Computed values

Task: estimate the GGA-PBEsol result for CdSnO₂ in P4/mmm, no. 123.
Answer: volume per atom 14.5 Å^3/atom

Q: What does r²SCAN+D3(BJ)-ATM give for W₃SnS₈ in Imm2, no. 44?
A: The volume per atom is 19.5 Å^3/atom.

Q: What does PET-OMAD-S (machine-learned potential) give for Au₃Sn in Fm3̄m, no. 225?
A: The volume per atom is 18.6 Å^3/atom.

Q: What does SevenNet-l3i5 (machine-learned potential) give for TaCrN₂ in P4/mmm, no. 123?
A: The volume per atom is 10.0 Å^3/atom.

Task: estimate the GGA-PBEsol result for Mg₂Zn₃O₅ in I4̄m2, no. 119.
Answer: volume per atom 11.9 Å^3/atom

Task: estimate the PBE+D3(BJ) result for CsCl-type CsBr in Pm-3m.
Answer: volume per atom 39.8 Å^3/atom

Q: What does MACE-MPA-0 (machine-learned potential) give for SnSO₅ in Pnma, no. 62?
A: The volume per atom is 15.9 Å^3/atom.

Q: What does PET-MAD-S 1.6 (machine-learned potential) give for 4H diamond (C) in P63/mmc?
A: The volume per atom is 5.6 Å^3/atom.
Experimentally, C (Fd-3m) has a volume of 5.67 Å³/atom (313 K, diffraction).

Task: estimate the LDA result for WZ gallium arsenide.
Answer: volume per atom 22.0 Å^3/atom
In the lab, GaAs (F-43m) shows a volume of 22.59 Å³/atom (diffraction).

Q: What does PET-OMAD-S (machine-learned potential) give for Ti3MoN2 in Imm2 (-0.75% uniaxial strain along [010])?
A: The volume per atom is 12.0 Å^3/atom.

Q: What does GGA-PBEsol give for Ti₇NiSi₈ in Pm, no. 6?
A: The volume per atom is 14.2 Å^3/atom.

Q: What does MACE-MPA-0 (machine-learned potential) give for MgZnO2 in F-43m?
A: The volume per atom is 12.3 Å^3/atom.